Formula  Space group  System  Theory  Remark  Result  observed
(010) orthorhombic Al2GaPAs2 surface  Imm2, no. 44  11.9 Å film  HSE06@PBE  -  ionisation energy 5.67 eV  -
(11-20) WZ AlAs surface  -  18.0 Å film  DFT-LDA  -  E_surf 0.84 J m⁻²  -
monoclinic Y6AuSe5  C2/m, no. 12  -  DFT-LDA  -  near-Fermi-level density of states (DOS, window half-width ≈ 0.4 eV) 0.403 states/eV per atom  -
(100) tetragonal PtSn4 surface  P4/nbm, no. 125  9.7 Å film  r2SCAN meta-GGA  -  vacuum work function 4.31 eV  PtSn4 (orthorhombic PtSn4, Ccce): work function 4.7 eV (film, (010) face, photoemission secondary electron cut-off)
monoclinic La3BiO3  C2/m, no. 12  -  MACE-MPA-0+D3(BJ) (machine-learned potential)  -  average volume per atom 22.0 Å^3/atom  -
V4Pd5  -  slab model of the (001) surface, about 7 Å thick, with Pt for the outermost Pd  GGA-PBEsol  -  average nearest-neighbour interatomic distance 2.523 Å; thickness d from the bottommost to the topmost atom 5.607 Å; first-neighbor distance from a substitutional site to the film's host atoms 2.594 Å  -
(110) tetragonal AgCuAl3 surface  I4mm, no. 107  11.9 Å film  MGGAC  doubtful  near-Fermi-level density of states (DOS, window half-width ≈ 0.2 eV) 0.420 states/eV per atom  -
trigonal Sn3Ge2Si7  P3m1, no. 156  Al_Si (site 7 of 7), 1 in 21  GGA-PBEsol  -  energy of substitution 0.54 eV  -
cubic Ir4Cu3O12  Im-3, no. 204  Cu_Ir^×, 38-atom cell, from the pure elements  PET-OMAD-S (machine-learned potential)  -  E_form 0.72 eV  -
ThSi2-type YSi2  -  -  MS0  -  near-Fermi-level density of states (DOS, window half-width ≈ 0.4 eV) 0.420 states/eV per atom  -
FePd2O6  -  Pt substituting for Pd in a sheet, 1 in 8  HSE06 hybrid DFT  doubtful: it includes the strain energy of another functional's geometry  energy of substitution 0.20 eV  -
rhombohedral LiLa2FeO6  R-3, no. 148  Bi_Li, 1 in 4  mBEEF  not the ground state  M_tot per cell 14 μ_B; maximum spin magnetic moment on a single atom 3.287 μ_B  -